Simulation summary

| formula | space group | case | functional | remark | calculated band gap [eV] | measured |
|---|---|---|---|---|---|---|
| hexagonal silver(I) chloride (AgCl) | No. 186 | - | PBEsol | - | 1.1 | AgCl (NaCl structure, Fm-3m): band gap 3.25 eV (indirect, at low temperature) |
| rhombohedral Zn2HfGeO6 | No. 146 | in the Zn2HfSnO6 lattice | PBE0@PBE | - | 5.3 | - |
| orthorhombic Ba2AsVO6 | No. 38 | - | r2SCAN | - | 0.0 | - |
| monoclinic GaAlO3 | No. 8 | - | LDA | - | 2.8 | GaAlO3 (alloy, R-3c): band gap 6.45 eV (film, XPS energy-loss onset) |
| β-quartz GeO2 | P6222 | at 3 GPa | HSE06@PBE | - | 5.3 | GeO2 (rutile, P42/mnm) at ambient pressure: optical gap 5.35 eV (direct-allowed transition) |
| zinc-blende indium(III) phosphide | No. 216 | - | GW (G₀W₀@PBE) | - | 0.9 | band gap 1.34 eV (zincblende, 300 K, direct) |
| monoclinic ordered W0.5Mo0.5O3 | No. 11 | - | HSE06 | - | 2.3 | - |
| HfZrO4 | Pmmn | at 8 GPa | PBEsol | - | 4.1 | - |
| monoclinic ordered Ga0.5Al0.5N | No. 8 | - | LDA | - | 3.0 | - |
| trigonal Al6P5N | No. 157 | - | HSE06@PBE | - | 2.3 | - |
| CuAu-ordered copper indium telluride | - | under 2 GPa pressure | PBEsol0 | - | 1.1 | CuInTe2 (I-42d) at ambient pressure: band gap 0.95 eV |
| trigonal GaGe2BiSe5 | No. 156 | in the ScGe2BiSe5 lattice | PBE | - | 0.0 | - |
| Sr2ScTaO6 | C2/c | - | PBE | - | 3.5 | - |
| tetragonal perovskite strontium zirconium oxide | - | - | PBE | - | 3.7 | - |
| rhombohedral KScO2 | No. 166 | - | RPBE | - | 3.7 | - |
| lisitsynite (KBSi2O6) | - | under 4.5 GPa pressure | HSE03 | - | 7.4 | - |
| GaAl2N3 | Cmc21 | on the lattice of InAl2N3 | PBE | - | 2.5 | GaAl2N3 (alloy, P63mc): band gap 4.87 eV (film, optical transmittance and reflectance) |
| CrNbS4 | P-6m2 | +1% biaxial strain in the (0001) plane | rVV10 | doubtful | 0.0 | - |
| tetragonal yttrium nickel borocarbide (YNi2B2C) | No. 139 | - | PW91 | - | 0.0 | band gap 0 eV (a metal, no gap) |
| cubic PbHfO3 | Pm-3m | at 12 GPa | PBE | - | 2.5 | PbHfO3 (perovskite, Pbam) at ambient pressure: band gap 3.4 eV (optical measurement) |
| rhombohedral Zr2CN | No. 166 | uniaxial strain ∥ [11-20]: -2.25% | PBEsol | - | 0.0 | - |
| tetragonal MgLa2SiO6 | No. 123 | - | HSE06@PBE | - | 4.8 | - |
| rhombohedral ZnHfP2 | No. 160 | under 4 GPa pressure | PBE | - | 0.5 | - |
| orthorhombic titanium orthosilicate (TiSiO4) | No. 65 | - | HSE06 | - | 2.6 | - |
| GeSiC2 | P-6m2 | at 8 GPa | GFN1-xTB (tight binding) | - | 1.9 | - |
| Sn2OH2 | C2/m | - | rev-vdW-DF2 | - | 0.4 | - |
| trigonal ordered Sc0.5In0.5N | No. 156 | - | GW (G₀W₀@PBE) | - | 2.0 | - |
| CdSnSiGeO7 | P1 | +2% biaxial strain in the (001) plane | PBE0@PBE | - | 4.4 | - |
| trigonal In2AlP3 | No. 156 | - | HSE06 | - | 2.0 | - |
| tetragonal ordered Sc0.5Ga0.5N | No. 123 | under 12 GPa pressure | PBE | - | 0.0 | - |
| fluorite-type cobalt disilicide | No. 225 | +1.2% equibiaxial strain in (001) | WC | - | 0.0 | - |
| gray arsenic | - | - | HSEsol | - | 0.0 | As (amorphous): band gap 1.18 eV (300 K) |